According to PBE, CeMgF6 (No. 225) has a total magnetic moment per atom of 0.00 Bohr magnetons per atom.

According to derived from r²SCAN and from the RPA on formation and cohesion (on PBE's orbitals), half-Heusler VCoSn (F-43m) has a formation-energy correction from the random phase approximation of -0.13 eV atom⁻¹.

At the r²SCAN level, CeNiGe3 (No. 65) shows a ρ of 7.37 g/cm3, a decomposition energy (negative if stable) of 19 meV per atom, an atomization energy per atom of 4.66 eV atom⁻¹ and a density of states at the Fermi energy of 0.53 per eV per atom.

At the r²SCAN level, ThPb (P63/mmc) shows a V/N of 35.3 A^3/atom. When ThPb (I41/amd) is measured, the volume is 29.15 Å³/atom (diffraction).

According to PBE, hexagonal Ni3Sn has a V/N of 13.0 A^3/atom. Measurements on Ni3Sn (P63/mmc) find a volume of 12.89 Å³/atom (diffraction).

According to HSE06, FeO2 (I-42d) has a calculated direct band gap of 1.64 eV and a ρ of 3.18 g/cm3.

According to r²SCAN, Li2TaNbO4 (No. 187) has a rigidity modulus of 115 GPa and a Young's modulus of 281 GPa.

At the r²SCAN+D4 level, LaTeI (P21/c) (gap: HSE06, wavelength: 589, thickness: 500) shows a calculated Kane energy E_P of the lowest direct interband transition of 0.06 eV.

According to PBE, Li4Y3Si4 (No. 71) has a ρ of 3.36 g/cm3, a decomposition energy (negative if stable) of 4 meV per atom, an atomization energy per atom of 3.96 eV atom⁻¹ and a density of states at the Fermi energy of 0.25 per eV per atom.

According to r²SCAN, Ba2Ag11Al6 (No. 166) (spin polarization neglected) has a V/N of 19.7 A^3/atom.

According to r²SCAN, Cs2ZnMnF6 (Fm-3m) has a bulk modulus K of 75 GPa.

At the r²SCAN level, Ti2GeH (I4/mcm) shows a V/N of 12.5 A^3/atom.

At the r²SCAN+D4 level, Lu3Te4 (C2/m) shows a formation enthalpy of -1.51 eV atom⁻¹.

At the r²SCAN level, AuBe2 (No. 227) shows a V/N of 10.9 A^3/atom.

According to r²SCAN, CeMgCoIn4 (No. 123) has a largest atomic magnetic moment of 1.34 μ_B, a μ_0M of 0.07 T and an abs((N_↑ − N_↓)/(N_↑ + N_↓)) at E_F of 18 %.

At the r²SCAN linear response, mean field level, Na2MnN2 (No. 72) shows a mean-field Néel temperature T_N from linear-response theory of 1685 K.